Calculated properties

We ran DFT-PBEsol on cubic CoPtNi6 (Fm-3m) and found that its formation energy from the elements is 0.0 eV atom⁻¹. We ran DFT-PBE on LaLuAl2O6 (I-42m) (-2% uniaxial strain along [110]) and found that its electron effective mass m* is 0.73 mₑ. Experimentally, CaAl2 (Fd-3m) has a bulk modulus of 47 GPa. We ran DFT-PBEsol on C15 CaAl2 (Fd-3m) and found that its bulk modulus is 59 GPa. When InAg3O2 (Pmma) is calculated with DFT-PBE, the formation energy from the elements is -0.2 eV atom⁻¹. We ran MS2 on a sheet of Bi2SeTe2 (remark: doubtful) and found that its ionisation energy is 5.5 eV. We ran DFT-PBEsol on Cs2FCl (R-3m) (+1.2% biaxial strain in the (0001) plane) and found that its lowest ω_opt(Γ) (< 0 if imaginary) is 46.09 cm^-1, its relative permittivity εr (electronic contribution, averaged over directions) is 2.513, its n∞ (orientational average) is 1.585 and its linear birefringence (e-ray index minus o-ray index) is 0.015. When trigonal ordered SrAl0.25Ga0.75SiH (P3m1) is calculated with DFT-PBEsol, the lowest ω_opt(Γ) (< 0 if imaginary) is 92.39 cm^-1. We ran PET-OMAD-S (machine-learned potential) on trigonal Al2GaP2As (P3m1) (+3% biaxial strain in the (10-10) plane) and found that its ΔE vs. the undeformed cell is 17.01 meV atom⁻¹ and its mean in-plane normal stress in the tension-positive convention is 4.195 GPa. In experiments on SrTiO3 (I4/mcm), the volume is 11.84 Å³/atom (diffraction). We ran optB88-vdW on tetragonal SrTiO3 (I4/mcm) and found that its volume per atom is 12 Å³ per atom. When Mo (+2.4% biaxial strain in the (001) plane) is calculated with rSCAN, the DOS near EF (about ±0.2 eV) is 0.595 states/eV per atom, the average band velocity magnitude at EF is 7.981 10⁵ m/s, the ΔE vs. the undeformed cell is 29.77 meV atom⁻¹ and the mean in-plane normal stress in the tension-positive convention is 12.06 GPa. When TiSnTe4 (P3m1) is calculated with hybrid DFT (HSE06), the computed bandgap energy is 0.0 eV. When trigonal Sn2GeSe6 (P-31m) is calculated with r²SCAN+D3(BJ), the formation energy from the elements is -0.3 eV atom⁻¹. We ran DFT (r2SCAN) on monoclinic ordered Ge0.25Sn0.75O2 (C2/m) and found that its electron effective mass m* is 0.22 mₑ. We ran MS2 on rhombohedral Ta2WCo9 (R3m) (+1.5% uniaxial strain along [0001]) and found that its DOS near EF (about ±0.4 eV) is 0.713 states/eV per atom. When monoclinic ordered BaSc2Hf0.5Zr0.5O6 (Pm) (at 4 GPa) is calculated with optB88-vdW, the volume per atom is 13 Å³ per atom. When orthorhombic MnPdF4 (Cmmm) is calculated with DFT-PBEsol, the largest on-site spin moment is 4.190 μ_B.